DFT results

GaAl2As3 [Cmc2_1, No. 36] by r2SCAN meta-GGA → calculated electronic band gap 1.71 eV
KICl [P1, No. 1] by r2SCAN meta-GGA → orientationally averaged electronic relative permittivity ε_r,∞ 2.949, isotropically averaged refractive index n(λ → ∞) 1.717
MgYPdCu [F-43m, No. 216] by OFR2 → volume 18.2 A^3/atom
Al4S4IClBr2 [P1, No. 1] by PBE0 → calculated electronic band gap 4.69 eV
Li4HF3 [Pm-3m, No. 221] by HSE06 hybrid DFT → m_e* 1.20 m0
CdZn4O5 [R3m, No. 160], (0001) biaxial strain, ε = +2% by DFT (PBEsol) → frequency of the lowest Γ-point optical mode (negative values denote imaginary frequencies) 38.80 cm⁻¹
PdSn [Pnma, No. 62] by rMS-RPBEl → volume 19.3 A^3/atom; vs expt.: volume = 18.74 Å³/atom (diffraction)
SrRhAl4Si2 [P4/mmm, No. 123] by HSE06 hybrid DFT → near-Fermi-level density of states (DOS, window half-width ≈ 0.2 eV) 0.175 states/eV per atom
SnPb3Ge8 [Cm, No. 8] by r2SCAN meta-GGA → formation enthalpy 0.15 eV/atom
Ir7In [Fm-3m, No. 225] by DFT (PBEsol) → VRH shear modulus G 180.6 GPa, VRH Young's modulus 459.2 GPa, C11 516.6 GPa, C12 243.7 GPa, C44 217.9 GPa, Poisson's ratio (Voigt–Reuss–Hill average) 0.271
PdTe2 [P-3m1, No. 164], uniaxially strained by -2.25% along [0001], zero transverse strain by HSE06 hybrid DFT → frequency of the lowest Γ-point optical mode (negative values denote imaginary frequencies) 55.87 cm⁻¹
YZr2Ni [P4mm] by HSE06 hybrid DFT → volume 21.9 A^3/atom
Cu2MnSnOSe3 [Cm, No. 8] by r2SCAN meta-GGA → formation enthalpy -0.60 eV/atom
Fe2Pd3Ag [P4/mmm, No. 123] by SevenNet-0 (machine-learned potential) → highest Γ-point phonon frequency of the simulation cell 247.1 cm⁻¹
Ba2Au [Fm-3m, No. 225] by r2SCAN+SOC → calculated electronic band gap 0.00 eV
LuAgF4 [P4/mmm] by HSE06 hybrid DFT → calculated electronic band gap 4.60 eV
KNa2Au3As2 [R-3m] by DFT (PBEsol) → formation enthalpy -0.40 eV/atom
BaLaV2O5 [P4/mmm, No. 123] by WC → calculated electronic band gap 0.00 eV
HgSnSTe [C2/m, No. 12] by DFT-LDA → formation enthalpy -0.31 eV/atom
Cd2ZnSe3 [Imm2] by DFT (PBEsol) → volume 26.1 A^3/atom
NOClF4 [I4cm, No. 108], P = 3 GPa by HSE06+D3 → calculated E_g^dir 3.897 eV
Rh2PtNiAl4 [R-3m, No. 166], shear strain of +3% between the [1-100] and [0001] directions by DFT (PBEsol) → frequency of the lowest Γ-point optical mode (negative values denote imaginary frequencies) 95.45 cm⁻¹
L12 Pt3Mg by DFT (PBEsol) → frequency of the lowest Γ-point optical mode (negative values denote imaginary frequencies) 121.7 cm⁻¹
WGa [Cmcm, No. 63] by HSE06 hybrid DFT → near-Fermi-level density of states (DOS, window half-width ≈ 0.2 eV) 0.486 states/eV per atom, mean Fermi speed 5.783 10⁵ m/s